Calculated properties

HfSi7C8 (space group P3m1) by PET-OMat-S (machine-learned potential) -> lowest ω_opt(Γ) (< 0 if imaginary) -70.41 cm-1
MgSnV2O8 (space group Amm2) by DFT-PBEsol (remark: doubtful: it includes the strain energy of another functional's geometry) -> formation energy per atom -2.03 eV/atom
TaMoC2 (space group R-3m) by SevenNet-l3i5 (machine-learned potential) -> average volume per atom 10.9 A^3/atom
B4N3P (space group Cm), under +2.4% shear between [010] and [100] by DFT-PBE -> orientationally averaged effective hole mass (harmonic average) 0.360 m_e, total energy per atom referenced to zero strain 3.021 meV per atom, τ_shear 5.413 GPa
WMoTe4 (space group P-6m2) by LDA+SOC -> lowest ω_opt(Γ) (< 0 if imaginary) 27.13 cm-1
Al2PAs (space group P3m1) by DFT (LDA) -> formation energy per atom -0.53 eV/atom
sodium iron arsenide (space group P4/nmm) by optB88-vdW -> theoretical E_gap 0.00 eV
Li2TaNbO6 (space group R3), (0001) biaxial strain, ε_∥ = +2%, ε_⊥ = 0 by SevenNet-l3i5 (machine-learned potential) -> total energy per atom referenced to zero strain 6.361 meV per atom, mean in-plane stress σ_∥ (positive = tensile) 4.356 GPa
Hf3ZrO8 (space group P-4m2) by DFT (LDA) -> theoretical minimum vertical band gap 4.210 eV
Si6Ge5Sn (space group P3m1), -1% [0001] uniaxial strain by DFT-PBEsol -> average volume per atom 22.1 A^3/atom
manganese thiophosphate (space group C2/m), under +1.8% shear between [010] and [100] by rev-vdW-DF2 -> max. atomic spin moment m_s 4.155 Bohr magnetons, total energy per atom referenced to zero strain 0.657 meV per atom, τ_shear 0.595 GPa; vs lab value: unstrained MnPS3 (C2/m): ordered moment = 4.43 μB (for Mn, by neutron diffraction)
Ca2AuAg (space group Fm-3m) by DFT (LDA) -> theoretical E_gap 0.00 eV
Zn5S3Se2 (space group R3m), at 3 GPa by DFT-PBE -> theoretical E_gap 1.74 eV
SnCuPF (space group P4/mmm) by CHGNet 0.3.0 (machine-learned potential) (remark: without LO-TO splitting) -> maximum zone-center phonon frequency (no LO-TO splitting) 289 cm-1
TiSnNbS6 (space group P3m1), under uniaxial strain of +2% in the [11-20] direction, other dimensions fixed by PBE+D3(BJ) -> density of states within about 0.2 eV of the Fermi energy 0.313 states/eV per atom, total energy per atom referenced to zero strain 3.312 meV per atom, uniaxial normal stress (compression negative) 2.847 GPa
As2Se3 (space group C2/m) by HSE06@PBE (remark: doubtful: the k-points may have missed a band edge, or a crossing of bands) -> theoretical E_gap 0.94 eV; vs lab value: As2Se3 (amorphous): optical gap = 1.7 eV (optical absorption edge)
Nd3NiAlS7 (space group P63) by DFT-PBE -> formation energy per atom -1.86 eV/atom
niobia (space group Pmm2) by DFT (LDA) -> theoretical minimum vertical band gap 2.002 eV; vs lab value: Nb2O5 (orthorhombic T-phase, Pbam): band gap = 3.42 eV (powder, UV-vis spectroscopy)
Mg2HfTiO6 (space group Fm-3m) by DFT-PBE -> formation energy per atom -2.56 eV/atom
Hf3ZrN4 (space group R-3m), (10-10) biaxial strain, ε_∥ = +3%, ε_⊥ = 0 by SevenNet-l3i5 (machine-learned potential) -> total energy per atom referenced to zero strain 36.84 meV per atom, mean in-plane stress σ_∥ (positive = tensile) 15.62 GPa
Sc3InO6 (space group R3) by RPBE -> theoretical minimum vertical band gap 3.671 eV
VWS2Se2 (space group P-6m2), lattice parameters set to TaWS2Se2 values by PBE+D3(BJ) -> ⟨d_NN⟩ 2.465 angstrom, mean distance d_avg of the 6 nearest atoms from the V site 2.392 angstrom
L12 Fe3Ni, -0.5% [001] uniaxial strain by EAM (force field) -> total energy per atom referenced to zero strain 0.059 meV per atom, uniaxial normal stress (compression negative) -0.347 GPa
Ga5NP3As (space group Imm2) by PET-OMat-S (machine-learned potential) -> formation energy per atom -0.29 eV/atom